DFT results

PrCuSe₂ in P2₁/c by DFT-r2SCAN -> volume 22.9 Å3/atom [observed: volume 22.32 Å³/atom (diffraction)]